First-principles data

Ba3CuNiO5 in Pmmn was studied in r2SCAN+U, where its theoretical energy gap equals 1.01 eV.

Experiment gives BaBiBS4 (C2/m) a band gap of 2.34 eV (experimental value quoted from Geng et al.). BaBiBS4 in C2/m was studied in r2SCAN, where its theoretical energy gap equals 2.34 eV.

NaF(BF4) in P-1 was studied in TASK, where its theoretical energy gap equals 4.24 eV.

KMgSb in P4/nmm was studied in DD-r2SCANH with spin-orbit coupling, where its theoretical energy gap equals 2.19 eV.

In the lab, CdIn2Te4 (I-4) shows a band gap of 1.15 eV (293 K, indirect, unpolarized, optical absorption). Within an optimally tuned hybrid with spin-orbit coupling, defect chalcopyrite CdIn2Te4 in I-4 is found to have a theoretical energy gap of 1.59 eV.

Experimentally, MnPSe3 (R-3) has an optical gap of 2.5 eV. MnPSe3 in R-3 was studied in r2SCAN+rVV10, where its theoretical energy gap equals 1.58 eV.

In the lab, Ba2BiTaO6 (R-3) shows a band gap of 3.2 eV (film, 40 nm, optical absorption). Within G0W0 with spin-orbit coupling, rhombohedral Ba2BiTaO6 is found to have a theoretical energy gap of 3.31 eV.

When Ag2SrSiS4 (I-42m) is measured, the band gap is 2.08 eV (tetragonal). Within r2SCAN, Ag2SrSiS4 in I-42m is found to have a theoretical energy gap of 1.16 eV.

Within r2SCAN, Tl2Mn3Se4 in C2/m is found to have a theoretical energy gap of 1.45 eV.

Experimentally, NaSbS2 (C2/c) has an optical gap of 1.73 eV (at room temperature, by diffuse reflectance, on a powder). Within HSE06, monoclinic NaSbS2 in C2/c is found to have a theoretical energy gap of 1.57 eV.

Within HSE06, Pb2TiSnO6 in P4mm is found to have a theoretical energy gap of 3.43 eV.

Within HSE06, AgAuF4 in I4/mcm is found to have a theoretical energy gap of 2.50 eV.

Within HSE06, CuZn2GaTe4 in I-42m is found to have a theoretical energy gap of 1.70 eV.

Within HSE06+D3, NaAg5I6 in P3m1 is found to have a theoretical energy gap of 2.73 eV.

RbNa2ScF6 in P63 was studied in HSE06, where its theoretical energy gap equals 8.79 eV.

Within r2SCAN+U, LiV2F6 in P-31c is found to have a theoretical energy gap of 0.34 eV.